We ran r2SCAN on Cr₃Te₄ (I4̄3m) and found that its maximum on-site magnetic moment is 3.44 Bohr magnetons, its μ_0M_s is 0.65 T, its absolute value of the spin polarization at EF is 96 % and its ferromagnetic stabilization energy relative to the lowest competing magnetic order is 67 meV per magnetic atom. Measurements on Cr3Te4 (C2/m) find a saturation moment per atom of 0.857 μB (approximate, printed per Cr atom). Measurements on Cr3Te4 (monoclinic, C2/m) find an ordered moment of 2.68 μB (single crystal, for Cr, 3 K, field-dependent magnetization M(H)). We ran r2SCAN on RuTlTeO₆ (P3̄1c) and found that its maximum on-site magnetic moment is 1.50 Bohr magnetons, its μ_0M_s is 0.00 T and its ferromagnetic stabilization energy relative to the lowest competing magnetic order is -37 meV per magnetic atom. We ran r2SCAN on Ba2ZnTaO6 (Fm-3m) and found that its maximum on-site magnetic moment is 0.16 Bohr magnetons, its μ_0M_s is 0.09 T, its absolute value of the spin polarization at EF is 89 % and its ferromagnetic stabilization energy relative to the lowest competing magnetic order is 30 meV per magnetic atom. We ran r2SCAN on Cs2NaGdHF5 (P3m1) (remark: the magnetic order is undecided) and found that its maximum on-site magnetic moment is 6.83 Bohr magnetons, its μ_0M_s is 0.43 T and its ferromagnetic stabilization energy relative to the lowest competing magnetic order is 0.0 meV per magnetic atom.